DFT results

According to r²SCAN, Ac2O3 [P-3m1] has a r2SCAN electronic dielectric constant of 4.19. According to r²SCAN, 4H-CdBr2 has a r2SCAN electronic dielectric constant of 3.85. According to r²SCAN, CsNaZrF6 [F-43m] has a r2SCAN electronic dielectric constant of 2.01. At the r²SCAN level, InBO2 [R-3c] shows a r2SCAN electronic dielectric constant of 5.12. At the r²SCAN level, LiPb2Br5 [I4/mcm] shows a r2SCAN electronic dielectric constant of 4.28. According to r²SCAN, LaTiSbO6 [P312] has a r2SCAN electronic dielectric constant of 4.24. According to r²SCAN, NaBeBN2 [Ima2] has a r2SCAN electronic dielectric constant of 3.74. According to r²SCAN, SbF3 [C2] has a r2SCAN electronic dielectric constant of 2.58. According to r²SCAN, Sc2UO6 [P-31m] has a r2SCAN electronic dielectric constant of 5.32. At the r²SCAN level, GeF3 [P21/c] shows a r2SCAN electronic dielectric constant of 2.29. According to r²SCAN, ZnSe has a r2SCAN electronic dielectric constant of 6.39. As measured, it has an electronic permittivity of 5.9. According to r²SCAN, Ge2SiO4(BO3) [P1] has a r2SCAN electronic dielectric constant of 2.61. At the r²SCAN level, RbNaTa2O6 [C2/m] shows a r2SCAN electronic dielectric constant of 3.51. At the r²SCAN level, BaCuBr3 [Cc] shows a r2SCAN electronic dielectric constant of 3.78. According to r²SCAN, Rb3OBr [Pm-3m] has a r2SCAN electronic dielectric constant of 2.81. At the r²SCAN level, Ca4ICl3F4 [P4mm] shows a r2SCAN electronic dielectric constant of 2.96. According to r²SCAN, NaSnBr3 [R3c] has a r2SCAN electronic dielectric constant of 4.13. According to r²SCAN, normal spinel Mg2SnO4 has a r2SCAN electronic dielectric constant of 3.51. According to r²SCAN, SrLaBr5 [P21/c] has a r2SCAN electronic dielectric constant of 3.74. According to r²SCAN, BaAl2Te4 [P4/nbm] has a r2SCAN electronic dielectric constant of 6.19. At the r²SCAN level, Rb3(NO2)Br2 [P1] shows a r2SCAN electronic dielectric constant of 2.33. At the r²SCAN level, NaLiCdO2 [P3m1] shows a r2SCAN electronic dielectric constant of 3.87. At the r²SCAN level, LaThTaO6 [P321] shows a r2SCAN electronic dielectric constant of 4.30. At the r²SCAN level, alpha-TeO2 [P4_12_12] shows a r2SCAN electronic dielectric constant of 5.18. Measurements on TeO2 (P41212) find an electronic permittivity of 5.38 (alpha, tetragonal paratellurite, single crystal, along c, 300 K, FT-IR reflectance).